{"compound": "monoclinic BaGd2O3", "space_group": "C2/m", "method": "PBEsol+U", "net magnetic moment μ [μB per atom]": 0.00}
{"compound": "tetragonal SrMn2Sb2", "space_group": "I4/mmm", "system": "P = 0.5 GPa", "method": "GGA-PBEsol", "net magnetic moment μ [μB per atom]": 0.00}
{"compound": "CaMn2Bi2", "space_group": "P21/m", "method": "HSE", "remark": "not the ground state; doubtful: it relaxed to a cell whose proportions differ from the given one's by over 8%", "net magnetic moment μ [μB per atom]": 1.98}
{"compound": "orthorhombic Y2Mn2FeCoGe4", "space_group": "C222", "method": "GGA-PBEsol", "net magnetic moment μ [μB per atom]": 0.54}
{"compound": "tetragonal ScZrCoZn", "space_group": "P4mm", "system": "strained +1.5% in shear between [001] and [100]", "method": "GGA-PBEsol", "net magnetic moment μ [μB per atom]": 0.12}
{"compound": "monoclinic Zr2MoS6", "space_group": "C2/m", "method": "HSE", "net magnetic moment μ [μB per atom]": 0.22}
{"compound": "Pt2NiGa", "space_group": "P4/mmm", "system": "+6.75% shear strain between [001] and [100]", "method": "SCAN+rVV10", "net magnetic moment μ [μB per atom]": 0.23}
{"compound": "hexagonal GdCuO2", "space_group": "P63/mmc", "system": "-1% (0001) biaxial strain", "method": "DD-r2SCANH", "net magnetic moment μ [μB per atom]": 1.75}
{"compound": "hexagonal MoVTe4", "space_group": "P-6m2", "method": "revTPSS", "net magnetic moment μ [μB per atom]": 0.16}
{"compound": "tetragonal ReFe4", "space_group": "I4/mmm", "method": "rVV10", "net magnetic moment μ [μB per atom]": 1.77}
{"compound": "rhombohedral NbAgCo3Ni", "space_group": "R3m", "system": "+1.5% (0001) biaxial strain", "method": "r2SCAN+SOC", "net magnetic moment μ [μB per atom]": 0.70}
{"compound": "tetragonal MnPd5P", "space_group": "P4/mmm", "observed": "saturation moment per atom = 0.5714 μB (anti-CeCoIn5-type tetragonal, powder, 2 K, isothermal magnetization)", "method": "AM05", "net magnetic moment μ [μB per atom]": 0.63}
{"compound": "inverse Heusler Fe2CoSi", "space_group": "F-43m", "observed": "saturation moment per atom = 1.22 μB (polycrystal, 5 K, SQUID magnetometry at 5 T)", "method": "HSE", "net magnetic moment μ [μB per atom]": 1.64}
{"compound": "monoclinic Cs2AlVTe4", "space_group": "C2", "method": "HSE12s", "net magnetic moment μ [μB per atom]": 0.25}
{"compound": "MnB", "space_group": "Cmcm", "observed": "saturation moment per atom = 0.77 μB (10 K, vibrating-sample magnetometry)", "method": "PBEsol+SOC", "net magnetic moment μ [μB per atom]": 0.88}
{"compound": "1T-vanadium disulfide", "system": "-1.2% strain applied along the [11-20] axis", "method": "r²SCAN", "net magnetic moment μ [μB per atom]": 0.32}